{"formula": "manganese telluride", "sg": "#129", "experimental value": "MnTe (F-43m): Young's modulus 34 GPa (film, nanoindentation on the)", "xc": "r2SCAN+rVV10", "shear modulus μ [GPa]": 14, "Young modulus [GPa]": 33}
{"formula": "BiCdO2Br", "sg": "#62", "xc": "HSE06+D3", "net magnetic moment μ [μB per atom]": 0.00}
{"formula": "silicon carbide", "sg": "#166", "case": "temperature: 900, bands: hse06, carriers: holes, doping: 19", "xc": "phonons at Γ and the response to a field (r2SCAN)", "static relative permittivity supplied to AMSET": 8.1, "effective polar phonon energy [meV]": 33}
{"formula": "delafossite CuInO2", "sg": "R-3m", "xc": "AMSET without the carriers' screening of phonons (r2SCAN's bands fitted to HSE06's, with spin-orbit coupling)", "Fröhlich scattering fraction for electrons in the impurity-free crystal at 900 K [%]": 95, "AMSET n-type PF_best/PF_worst at 900 K and the optimal doping for the best axis": 1.3, "peak n-type thermoelectric power factor S²σ at 900 K along the most favorable axis, from AMSET [μW/(cm K²)]": 5.5, "σ (AMSET, ne = 10¹⁹ cm⁻³, T = 900 K) [S/cm]": 22, "μn from AMSET at 900 K and 10¹⁹ electrons/cm³ [cm²/Vs]": 14}
{"formula": "Sr2Pb", "sg": "#189", "xc": "r2SCAN", "mass density [g cm⁻³]": 5.35, "decomposition energy ΔEd (compound minus competing phases) [meV atom⁻¹]": 35, "cohesive energy of the solid [eV per atom]": 2.82, "density of states at the Fermi energy [per eV per atom]": 0.01}
{"formula": "K4MgP14", "sg": "#2", "xc": "HSE06", "computed minimum direct band gap [eV]": 2.84}
{"formula": "Cs4SnO4", "sg": "P-43n", "xc": "HSE06", "computed minimum direct band gap [eV]": 4.37, "computed band gap including spin-orbit coupling [eV]": 4.36}
{"formula": "Ta2Ru4CdSn", "sg": "#123", "xc": "r2SCAN+rVV10", "heat of formation [eV per atom]": -0.36}
{"formula": "Cu2HgO2", "sg": "#92", "xc": "r2SCAN+U", "heat of formation [eV per atom]": -0.52}
{"formula": "ScRu4B4", "sg": "#142", "xc": "r2SCAN", "bulk modulus B [GPa]": 265}
{"formula": "garnet-type Li3Sm3Te2O12", "xc": "r2SCANh, of the electrons alone, at long wavelengths", "optical birefringence": 0.000, "refractive index": 1.860}
{"formula": "SrCdO2", "sg": "R-3m", "xc": "r2SCAN", "net magnetic moment μ [μB per atom]": 0.00}
{"formula": "ZnPt3O4", "sg": "#10", "xc": "phonons alone in r2SCAN, at 300 K", "electron mean free path λ at 300 K (r2SCAN) [nm]": 27.1}
{"formula": "Be2SnGeP4", "sg": "#121", "xc": "r2SCAN", "shear modulus μ [GPa]": 61, "Young modulus [GPa]": 148}
{"formula": "AlMoReO6", "sg": "#102", "xc": "r2SCAN", "largest atom-resolved magnetic moment [Bohr magnetons]": 0.50, "saturation magnetization [T]": 0.00, "energy by which FM order is favored over the best competing order [meV per magnetic atom]": -17}
{"formula": "HgSnS", "sg": "#11", "xc": "Boltzmann transport at a constant relaxation time (r2SCAN's bands fitted to HSE06's, with spin-orbit coupling)", "p-type Seebeck coefficient S (CRTA, p = 10²⁰ cm⁻³, T = 600 K) [μV/K]": 87, "peak σS² along the most favorable axis relative to σS² along the least favorable axis at equal n-type doping (600 K)": 3.6, "Fermi surface complexity factor at 600 K for an electron concentration of 10²⁰ cm⁻³": 3.4, "Fermi surface complexity factor at 600 K for a hole concentration of 10²⁰ cm⁻³": 7.4}
{"formula": "Cd2SnSiP4", "sg": "I-4", "xc": "r2SCANh", "remark": "without LO-TO splitting", "ω_max(Γ) [cm⁻¹]": 464}
{"formula": "Al2WSi2O3N4", "sg": "#156", "xc": "r2SCAN", "net magnetic moment μ [μB per atom]": 0.00}
{"formula": "Au5InSi", "sg": "#123", "xc": "r2SCAN", "shear modulus μ [GPa]": 26, "Young modulus [GPa]": 72}
{"formula": "AcTiO3", "sg": "#221", "xc": "r2SCAN", "second-largest principal plasma energy ħω_p as a fraction of the largest": 1, "solar absorption efficiency of a flat surface [%]": 56, "light transmittance τv of a layer of thickness 10 nm under daylight illumination [%]": 95, "−ε1/ε2 at 633 nm": 0.63, "reflectivity R(λ = 633 nm) [%]": 36}
{"formula": "Hg2BeTe3", "sg": "#9", "case": "temperature: 300", "xc": "Boltzmann equation in r2SCAN+rVV10", "mean κ_lat at T = 300 K obtained by solving the phonon Boltzmann equation with r2SCAN force constants [W m-1 K-1]": 0.67, "lattice contribution to the thermal conductivity along the least conducting axis at 300 K, calculated by solving the BTE with the r²SCAN functional [W m-1 K-1]": 0.56, "max-to-min anisotropy ratio of the phonon thermal conductivity at 300 K from r²SCAN BTE calculations": 1.44, "average relative linewidth ⟨Γ/ω⟩ at 300 K from the r2SCAN phonon Boltzmann equation [%]": 5.10, "fractional contribution of intermode tunnelling to κph at T = 300 K from the phonon Boltzmann equation in r2SCAN [%]": 14.78}
{"formula": "Zn2GeSe4", "sg": "#121", "case": "temperature: 900, bands: hse06, carriers: electrons, doping: 19", "xc": "phonons at Γ and the response to a field (r2SCAN)", "static relative permittivity supplied to AMSET": 9.5, "effective polar phonon energy [meV]": 26}
{"formula": "diselenium pentoxide", "sg": "#14", "experimental value": "formation enthalpy -414.59 kJ/mol (298.15 K)", "xc": "HSE06+D3", "heat of formation [eV per atom]": -0.49}
{"formula": "MgV2S4", "sg": "#58", "xc": "HSE06", "computed minimum direct band gap [eV]": 1.50}
{"formula": "V7Fe17Ga4Al4", "sg": "I4/mmm", "xc": "r2SCAN", "mass density [g cm⁻³]": 7.25, "decomposition energy ΔEd (compound minus competing phases) [meV atom⁻¹]": 35, "cohesive energy of the solid [eV per atom]": 4.48}
{"formula": "Ca2AuO3", "sg": "#12", "xc": "r2SCAN+rVV10", "computed energy band gap [eV]": 1.59}
{"formula": "Ga3Te2Se", "sg": "#63", "case": "temperature: 900, bands: hse06, carriers: electrons, doping: 19", "xc": "r2SCAN's bands fitted to HSE06's (with spin-orbit coupling)", "SOC-included HSE06 gap of the input bands [eV]": 1.18}
{"formula": "GaAl2As3", "sg": "#36", "xc": "HSE06", "volume [Å^3/atom]": 22.9}
{"formula": "B2P2O7F2", "sg": "#147", "xc": "r2SCAN", "shear modulus μ [GPa]": 25, "Young modulus [GPa]": 60}
{"formula": "Tc5Si3(2 1 1) slab", "sg": "#140", "xc": "PBEsol", "electron work function [eV]": 4.78}
{"formula": "gallium(III) sulfide", "sg": "#166", "xc": "HSE06", "electron Fermi-surface complexity factor calculated with the HSE06 hybrid functional": 3.4, "smallest principal electron effective mass (HSE06) [m_e]": 0.24, "me* (HSE06, heaviest direction) [m_e]": 0.31, "assured Fermi surface complexity factor for electrons from HSE06": 3.4, "assured electron DOS mass mde calculated with the HSE06 hybrid functional [m_e]": 0.59, "smallest HSE06 direct gap between the first and second conduction bands near the band edge (up to 5 eV) [eV]": 3.03}
{"formula": "RhIr2V3O12", "sg": "#44", "xc": "r2SCAN+U", "shear modulus μ [GPa]": 53, "Young modulus [GPa]": 137}